DFT results

(0001) Ti3AsSe3 surface (space group P63/m, hexagonal), 7.0 Å film by HSE06 → theoretical lowest direct bandgap 0.522 eV
CaSc2Pt3 intermetallic (space group P4/mmm, tetragonal) by r2SCAN → mean density of states in a window of roughly ±0.2 eV centred on EF 0.523 states/eV per atom
magnesium tin oxide (MgSn7O8) (space group Amm2, orthorhombic), nanosheet, 2 layers by rev-vdW-DF2 (remark: doubtful) → ionization potential (IP) 4.59 eV
La3Ag3In intermetallic (space group P-1, triclinic) by vdW-DF (remark: doubtful: it includes the strain energy of another functional's geometry) → formation energy from the elements -0.28 eV atom⁻¹
titanium cobalt silicide (TiCoSi) (space group P-62m, hexagonal), Mn_Si (next to 6 Co and 3 Ti), 1 in 9 by PBEsol → unit cell dimension a 5.948 Å, c 3.691 Å, average distance from the dopant site to its 9 nearest neighbors 2.383 Å, relative variation of the volume per atom 0.012 %
VIrCoAl intermetallic (space group F-43m, cubic) by HSE06 → magnetic moment 0.50 μB per atom
strontium iron tantalum oxide (Sr2FeTaO6), (010)-oriented slab, about 11 Å thick, with Se for the outermost O by HSE06 (remark: doubtful: the result may owe much to the strain of another method's geometry) → magnetic moment 0.40 μB per atom
MnCoFe6Pd2Ni2 (space group Pm, monoclinic) by PBEsol (remark: doubtful) → average volume per atom 11.6 Å3/atom
palladium nickel telluride (Pd9Ni2Te) (space group P4/mmm, tetragonal), Va_Pd⁰ (site 4 of 4), 24-atom cell by PBEsol (remark: doubtful) → net spin magnetization integrated over the cell 5.197 μB
(100) Sc4SiPS2 surface (space group I-4m2, tetragonal), 13.1 Å film by r2SCAN+rVV10 → E_vac − EF 3.63 eV
2H-ScCuO2, Nb_Cu, 1 in 8 by DD-r2SCANH → theoretical widest band gap in the vicinity of the Fermi level 0.609 eV, theoretical energy separation between the highest filled and lowest empty states 0.609 eV, net spin magnetization integrated over the cell 2 μB; vs lab value: undoped ScCuO2 (phase not stated): optical gap 3.3 eV
β-tellurium(VI) oxide, Se_O, 1 in 24 by WC → theoretical widest band gap in the vicinity of the Fermi level 0.910 eV, theoretical energy separation between the highest filled and lowest empty states 0.000 eV; vs lab value: undoped TeO3 (R-3c): optical gap 3.1 eV (at an unstated temperature, by diffuse reflectance)